Computed values

cubic Pd₈B in Fm-3m
functional: r2SCAN meta-GGA
average volume per atom: 14.3 Å³/atom

SrGaAsO in P63mc
functional: r2SCAN+rVV10
average volume per atom: 20.5 Å³/atom

tapiolite FeTa₂O₆
functional: r2SCAN meta-GGA
average volume per atom: 11.6 Å³/atom
measured: volume = 11.58 Å³/atom (diffraction)

tetragonal ordered MgSn₀.₅Si₀.₅P₂ in I-4
functional: r2SCAN+rVV10
average volume per atom: 22.7 Å³/atom

trigonal Sr₅Nb₄O₁₅ in P-3c1
functional: r2SCAN meta-GGA
average volume per atom: 13.3 Å³/atom
measured: volume = 13.30 Å³/atom (293 K, diffraction)

Gd3Te4 in I-43d
functional: r2SCAN meta-GGA
average volume per atom: 29.8 Å³/atom

rhombohedral Ta₃MnFe₈ in R3m
functional: r2SCAN meta-GGA
average volume per atom: 13.2 Å³/atom

orthorhombic BaSm₂S₄ in Pnma
functional: r2SCAN+rVV10
average volume per atom: 26.5 Å³/atom
measured: volume = 26.55 Å³/atom (diffraction)

tetragonal HgBeS₂ in I-42d
functional: HSE06 hybrid DFT
average volume per atom: 19.1 Å³/atom

SrNi5As3 in Cmcm
functional: r2SCAN meta-GGA
average volume per atom: 14.9 Å³/atom

orthorhombic V₂₀Si₄C₇P in Cmm2
functional: r2SCAN meta-GGA
average volume per atom: 10.8 Å³/atom

triclinic LaFeGe in P-1
functional: r2SCAN meta-GGA
average volume per atom: 22.3 Å³/atom

cubic V in Im-3m
functional: r2SCAN meta-GGA
average volume per atom: 13.3 Å³/atom
measured: volume = 13.78 Å³/atom (diffraction)

Pd3Se2 in Cmcm
functional: r2SCAN meta-GGA
average volume per atom: 17.2 Å³/atom

orthorhombic BaCaSn in Pnma
functional: r2SCAN+rVV10
average volume per atom: 37.5 Å³/atom

tetragonal Cu₃Ag₄ in I4/mmm
functional: r2SCAN meta-GGA
average volume per atom: 14.8 Å³/atom

rhombohedral Hf₃Fe₈Sn in R3m
functional: r2SCAN meta-GGA
average volume per atom: 14.4 Å³/atom

rhombohedral ZnGeBiAs in R3m
functional: r2SCAN+rVV10
average volume per atom: 27.0 Å³/atom

monoclinic BiIn₂GaS₆ in P2₁/m
functional: r2SCAN+rVV10
average volume per atom: 23.3 Å³/atom

SrPrCuSe3 in Pnma
functional: r2SCAN meta-GGA
average volume per atom: 26.1 Å³/atom

zinc blende CoO in F-43m
functional: r2SCAN meta-GGA
average volume per atom: 11.4 Å³/atom
measured: CoO (Fm-3m): volume = 9.68 Å³/atom (diffraction)

monoclinic Pd₄CuIn in C2/m
functional: r2SCAN meta-GGA
average volume per atom: 15.2 Å³/atom

Zn4Se3S in R3m
functional: r2SCAN+rVV10
average volume per atom: 21.7 Å³/atom

monoclinic LaNiGa in P2₁/c
functional: r2SCAN+rVV10
average volume per atom: 20.4 Å³/atom
measured: volume = 20.64 Å³/atom (diffraction)